Computed values

DFT (PBE) gives ordered Cd0.5Hg0.5Se in No. 156 (+2.4% uniaxial strain along [1-100], other dimensions held) (remark: without LO-TO splitting) a highest optical phonon frequency at Γ of 163 cm^-1.
PET-OMat-S (machine-learned potential) gives In3AsSb2 in Imm2 (at 2 GPa) (remark: without LO-TO splitting) a highest optical phonon frequency at Γ of 209 cm^-1.
DFT (PBE) gives LiMoTa2 in No. 225 (remark: without LO-TO splitting) a highest optical phonon frequency at Γ of 454 cm^-1.
SevenNet-0 (machine-learned potential) gives ordered Al0.5Ga0.5N in No. 156 (remark: without LO-TO splitting) a highest optical phonon frequency at Γ of 660 cm^-1.
PET-OMat-S (machine-learned potential) gives GaCuSi in No. 216 (on the lattice of AgGaSi) (remark: without LO-TO splitting) a highest optical phonon frequency at Γ of 178 cm^-1.
PET-OMat-S (machine-learned potential) gives CoLi6As2 in No. 189 (remark: without LO-TO splitting) a highest optical phonon frequency at Γ of 425 cm^-1.
PET-OMAD-S (machine-learned potential) predicts that Ca2LaCP in P4mm (remark: without LO-TO splitting) has a highest optical phonon frequency at Γ of 483 cm^-1.
PET-OMAD-S (machine-learned potential) gives ZnCa2O2Cl2 in No. 139 (at 5 GPa) (remark: without LO-TO splitting) a highest optical phonon frequency at Γ of 646 cm^-1.
SevenNet-l3i5 (machine-learned potential) gives Zn2CuO3 in No. 44 (remark: without LO-TO splitting) a highest optical phonon frequency at Γ of 472 cm^-1.
r²SCAN+D3(BJ) gives ZrPbBr6 in No. 149 (remark: without LO-TO splitting) a highest optical phonon frequency at Γ of 215 cm^-1.
DFT (PBEsol) gives hexagonal La2O3 (+6.75% shear strain between [1-100] and [11-20]) (remark: without LO-TO splitting) a highest optical phonon frequency at Γ of 442 cm^-1. Experimentally, unstrained La2O3 (P-3m1) has a highest zone-centre phonon of 408 cm⁻¹ (single crystal, Raman spectroscopy).
PET-OMat-S (machine-learned potential) predicts that cubic perovskite TiPbO3 (at 12 GPa) (remark: without LO-TO splitting) has a highest optical phonon frequency at Γ of 528 cm^-1. Experiment gives TiPbO3 (tetragonal perovskite, P4mm) at ambient pressure a highest zone-centre phonon of 626.8 cm⁻¹ (ceramic, 300 K, unpolarised Raman).